B2O3 (Cc, No. 9)
functional: r²SCAN
bulk modulus K: 190 GPa
lab value: B2O3 (Cmc21): bulk modulus = 169.9 GPa (XRD equation of state)

manganese gold fluoride MnAuF3 (Pmma, No. 51)
functional: r2SCAN+U
formation enthalpy: -1.96 eV/atom

manganese gallium boride MnGaB (Pnma, No. 62)
functional: r²SCAN
net magnetization: 0.00 μB/atom

Cu4VO4 (P-1)
functional: r2SCAN+U
net magnetization: 0.00 μB/atom

GaNbWO6 (P21/c)
functional: r²SCAN
V/N: 11.0 Å3/atom

Li4Fe3CoAs4 (Pban), (001) surface
functional: r²SCAN
work function φ: 2.93 eV

Ba3MoS6 (P1)
functional: r²SCAN
calculated minimum direct band gap: 1.03 eV

tin oxide SnO2 (P-31m, No. 162)
functional: r2SCAN+U+rVV10
formation enthalpy: -1.88 eV/atom
lab value: SnO2 (P42/mnm): formation enthalpy = -577.6 kJ/mol (298 K)

ordered Bi2Te0.5S2.5 (P21/m, No. 11)
functional: r2SCAN+rVV10
V/N: 28.0 Å3/atom

Tm2S3 (R-3c)
functional: GW (G₀W₀@r2SCAN)
remark: 4f levels left out
calculated VBM–CBM gap: 4.17 eV
lab value: Tm2S3 (cubic): band gap = 2.43 eV

lead titanium oxide Pb2TiO5 (Pbam, No. 55)
functional: r2SCAN+rVV10
calculated minimum direct band gap: 1.85 eV

copper platinum silicide Cu2PtSi (P4/nmm, No. 129)
functional: r²SCAN
formation enthalpy: -0.23 eV/atom

VNiGe (Pnma)
functional: PBEsol
net magnetization: 0.00 μB/atom

potassium oxide K2O (P42/mnm, No. 136)
functional: DD-RSH-CAM
calculated VBM–CBM gap: 3.67 eV

lanthanum scandium tin oxide LaScSnO5 (P21/c, No. 14)
functional: r2SCAN+rVV10
net magnetization: 0.00 μB/atom

ReIrAl4 intermetallic (F222, No. 22)
functional: r²SCAN
bulk modulus K: 196 GPa

gadolinium molybdenum oxide Gd4Mo4O11 (Pbam, No. 55)
functional: r2SCAN+U
maximum altermagnetic spin splitting: 0.03 eV
mean altermagnetic band splitting: 0.005 eV
energy of the lowest non-altermagnetic order relative to the lowest altermagnetic order: 0.4 meV per magnetic atom

Cr5Te8 (P-3m1)
functional: r²SCAN
modulus of rigidity: 23 GPa
Young's modulus (Y): 58 GPa

aluminum iridium oxide Al2IrO6 (C2, No. 5)
functional: r²SCAN
largest atomic magnetic moment: 1.00 μ_B
saturation magnetization: 0.00 T
E(lowest non-FM order) − E(FM): -104.9 meV per magnetic atom

Na4AlNH4 (Cmc21, No. 36)
functional: r2SCAN+rVV10
volumetric mass density: 1.76 g/cm^3
ΔE vs. competing phases: 37 meV atom⁻¹
E_coh: 2.78 eV/atom

Cu3SnS4 (Pmm2)
functional: r2SCAN+rVV10
formation enthalpy: -0.39 eV/atom

hafnium telluride HfTe (I41md, No. 109)
functional: r²SCAN
modulus of rigidity: 56 GPa
Young's modulus (Y): 144 GPa

samarium copper oxide Sm2CuO4 (Cmce, No. 64)
functional: r2SCAN+U
modulus of rigidity: 58.4 GPa
Young's modulus (Y): 152 GPa

Th3SeS2 (P-6m2)
functional: r²SCAN
volumetric mass density: 9.12 g/cm^3
ΔE vs. competing phases: 176 meV atom⁻¹
E_coh: 6.14 eV/atom
density of states at the Fermi energy: 0.77 per eV per atom